Computed values

r2SCAN gives InGa3N4 in P-4m2 (temperature: 300) a κ_L along c at 300 K (r2SCAN-BTE) of 65.08 W/mK. As measured, In0.25Ga0.75N (alloy, P63mc) has a thermal conductivity of 2.8 W/(m K) (film, 608 nm, 295 K, time-domain thermoreflectance). r2SCAN gives the Li2MgNiO4(111) surface in P2/c (treated as non-magnetic) a surface energy of 1.6 J/m^2. r2SCAN with the coupling to phonons gives BaZnGa in P6/mmm (spin-orbit: if heavy) a Sommerfeld constant from r2SCAN with any spin-orbit coupling correction included of 7.09 mJ/(mol K²). r2SCANh predicts that Zn4Te3S in Pmc21 has a high-frequency dielectric constant of 6.83, a lowest zone-center optical phonon frequency of 46 1/cm and a frequency of the highest optical mode at the Γ point (LO–TO splitting included) of 300 1/cm. r2SCAN predicts that Ti3MnCo4Sn3Sb in P-43m has a D_calc of 7.44 g cm⁻³, a formation energy with respect to competing phases of 111 meV atom⁻¹, a crystal binding energy relative to isolated atoms of 4.33 eV per atom and a DOS at the Fermi level of 0.76 per eV per atom. r2SCAN predicts that CaGa2Al2Ti5N10 in P3m1 has a total magnetic moment per atom of 0.0 μB per atom. r2SCAN+rVV10 predicts that the YBiZrO5(10-14) surface in R3m (remark: may be polar) has a surface energy of 0.8 J/m^2. r2SCAN+rVV10 gives the CsNdCuTe3(100) surface in P21/m a surface energy of 0.4 J/m^2. r2SCAN predicts that Zn2SnSiP4 in I-4 has a shear modulus of 50 GPa and a Young's modulus (Y) of 125 GPa. HSE06 gives PbZnO2 in Pnma an average volume per atom of 17 Å^3/atom. PBEsol predicts that Fe2Co in I4/mmm has a minimum eigenvalue of the electron-phonon resistivity tensor ρ_e-ph at 300 K of 2.15 uOhm cm, a mean current spin polarization ⟨P⟩ (e-ph scattering only) of 86 %, an abs(mean current spin polarization), e–ph scattering only of 86 % and a maximum current spin polarization in any direction (electron–phonon scattering only) of 90 %. r2SCAN+rVV10 predicts that Ca2Pd3O8 in C2/m (treated as non-magnetic) has an average volume per atom of 13 Å^3/atom. r2SCAN+rVV10 gives LiLa3Y3Al3Se14 in P3 a formation energy per atom of -1.8 eV per atom. Meep, on r2SCAN+D4 gives Ta2Nb2C3S2 in P-3m1 (gap: HSE06) a two-pitch best-focus delta of the mask of 5.4 nm and a dense L/S contrast of the mask of 94.4 %. AMSET (on r2SCAN's bands) gives lanthanum orthoantimonate in P21/c (wavelength: 213, thickness: 1200, diameter: 40, bias: 3, gap: HSE06, bands: semilocal) an electron mobility in the photodiode of 31.4 cm² V⁻¹ s⁻¹ and a μ_h (photodiode) of 1.9 cm² V⁻¹ s⁻¹. optB86b-vdW predicts that Ge2SeS in P21/m has a D_calc of 4.77 g cm⁻³ and a formation energy with respect to competing phases of 24 meV atom⁻¹. r2SCAN gives Pb5Te2 in R-3m an average volume per atom of 36 Å^3/atom. HSE06+D3 predicts that GaSiS in R-3m (temperature: 300) has a maximum directional lattice thermal conductivity κ_lat at T = 300 K (BTE with HSE06 force constants) of 36.49 W/mK, an isotopically pure mean κ_L at 300 K (HSE06, BTE) of 27.90 W/mK, a Γ_4ph/Γ_total of heat-carrying modes (300 K, BTE, HSE06) of 13.0 %, a κ-weighted median phonon MFP (HSE06, BTE, 300 K) of 89.3 nm, an a-axis lattice thermal conductivity at 300 K (BTE, HSE06) of 36.49 W/mK and a κ_lat along the b axis at 300 K from the phonon Boltzmann equation in HSE06 of 36.49 W/mK. Boltzmann equation in r2SCAN+U+rVV10 gives NaTi2BrCl8 in P21/m (temperature: 300) a r2SCAN+U+rVV10 mean lattice thermal conductivity κ_l at 300 K of 0.60 W/mK, a lowest directional κ_L at 300 K (r2SCAN+U, phonon BTE) of 0.50 W/mK, a r2SCAN+U Boltzmann-transport phonon thermal conductivity anisotropy factor (highest/lowest direction) at T = 300 K of 1.54, a r2SCAN+U BTE mode-averaged phonon linewidth normalized by frequency at 300 K of 6.56 % and an off-diagonal share of the phonon thermal conductivity at 300 K in an r2SCAN+U BTE calculation of 42.77 %. r2SCAN+rVV10 gives BiInS2 in P63/mcm an average volume per atom of 26 Å^3/atom. r2SCAN gives CaZnTaN3 in Cc a formation energy per atom of -1.1 eV per atom. r2SCAN predicts that CuAu2NbTeSe3 in Cm (temperature: 300) has a lattice contribution to the thermal conductivity at 300 K, maximized over direction (Boltzmann equation, r2SCAN functional) of 1.47 W/mK, an isotope-pure κ_ph at T = 300 K, averaged over directions (BTE, r2SCAN) of 1.43 W/mK, a r2SCAN BTE 4ph share of heat-carrying phonon scattering at T = 300 K of 18.5 %, a phonon mean-free-path at a normalised accumulated thermal conductivity of 0.5 at 300 K (Peierls–Boltzmann equation, r²SCAN) of 107.5 nm, a κ_L along a at 300 K (BTE, r2SCAN) of 1.41 W/mK and a lattice thermal cond. κ_latt ∥ b (T = 300 K, r2SCAN, Boltzmann eq.) of 1.42 W/mK. HSE06 gives PbTi3O7 in Cm (remark: without LO-TO splitting) a maximum zone-center phonon frequency (no LO-TO splitting) of 862 1/cm. G0W0 from r2SCAN, with spin-orbit coupling where it matters, at 300 K predicts that chalcopyrite cadmium germanium phosphide in I-42d has a hole DOS effective mass (G0W0) of 0.33 m_e. r2SCAN+rVV10 predicts that the Li2Cd3GeTe3Se2S(010) surface in P1 has a surface energy of 0.4 J/m^2. r2SCAN+rVV10 predicts that MgP2 in P41212 has a formation energy per atom of -0.5 eV per atom. r2SCAN predicts that the (110) surface of B2O3 in Ia-3 has a surface energy of 0.1 J/m^2. In experiments on B2O3 (phase not stated), the mean surface energy is 0.096 J/m² (solid). r2SCAN predicts that Li2PdGa in F-43m has a shear modulus of 30 GPa and a Young's modulus (Y) of 80 GPa. r2SCAN gives Ti9Ge7 in I-42m a total magnetic moment per atom of 0.0 μB per atom. r2SCAN+U predicts that tetragonal LaVO4 in I41/amd has a relative weight of four-phonon processes in the scattering of heat-conducting phonons at 600 K (r2SCAN+U Boltzmann transport) of 13.2 %. r2SCAN predicts that Rh2S in Fm-3m has a D_calc of 9.18 g cm⁻³, a formation energy with respect to competing phases of 215 meV atom⁻¹, a crystal binding energy relative to isolated atoms of 4.77 eV per atom and a DOS at the Fermi level of 0.90 per eV per atom. r2SCAN predicts that LiZrNiIn in F-43m has a total magnetic moment per atom of 0.0 μB per atom.